DFT results

formula, symmetry, functional, remark, atomic volume [A^3/atom], observed
Hf2Ta2Se2Te5S, Cm, rVV10, "doubtful: the cells may differ in a second way, such as a distortion that only some of them made, so their differences needn't come from the stated change", 27.4, -
La2Ni2In, P4/mbm, GGA-PBEsol, -, 21.5, -
monoclinic Pb2SeTe, P2/m, GGA-PBEsol, -, 30.9, -
rhombohedral Ga2CaAsPO7, R3, GGA-PBEsol, -, 14.9, -
hexagonal Ir3Ca5S6O6, P-62m, SevenNet-l3i5 (machine-learned potential), -, 17.4, -
monoclinic CO2 (carbon dioxide), C2, WC, -, 9.2, "CO2 (Pa-3): volume = 14.82 Å³/atom (150 K, diffraction)"
Ag5PdAl9, R3, HSE, -, 17.4, -
monoclinic CrCu2Na2Te4, C2/m, GGA-PBEsol, -, 23.5, -
Cs3Rb3Bi2, P3m1, GGA-PBEsol, -, 52.6, -
CsNaPtAs2, Cmcm, PET-OMat-S+D3(BJ) (machine-learned potential), doubtful: it relaxed to a cell whose proportions differ from the given one's by over 8%, 25.7, -
cubic GaZnRhIr, F-43m, r2SCAN+SOC, -, 13.5, -
monoclinic CdZn2Mg3S3Se3, Cm, r²SCAN, -, 23.6, -
tetragonal Pb6AuBa, P4/mmm, PET-OMAD-S (machine-learned potential), -, 32.5, -
AgF2, I4/mcm, r²SCAN, -, 13.8, AgF2 (Pbca): volume = 13.59 Å³/atom (diffraction)
In4TeS, C2/m, PET-OMAD-S (machine-learned potential), -, 26.6, -
orthorhombic NiCoTi2, Amm2, r²SCAN, -, 13.2, -
Pt4CuAg3Bi8, P-3m1, PET-MAD-S 1.6 (machine-learned potential), -, 24.0, -
tetragonal Hf2SiGeO8, I-4m2, MACE-MPA-0 (machine-learned potential), -, 11.4, -
Mn3Ir2Se8, C2/m, HSE, not the ground state, 22.6, -
stibnite (diantimony trisulfide), -, rev-vdW-DF2, -, 24.2, "volume = 24.22 Å³/atom (128 K, diffraction)"
tetragonal CuHf3, P4/mmm, r²SCAN, -, 19.4, -
monoclinic In2Zn2PNO2, Pm, r²SCAN, -, 15.7, -
tetragonal B2CS, I-42d, MACE-MPA-0+D3(BJ) (machine-learned potential), -, 9.1, -
BSe, P-3m1, HSE06+D3, -, 16.6, -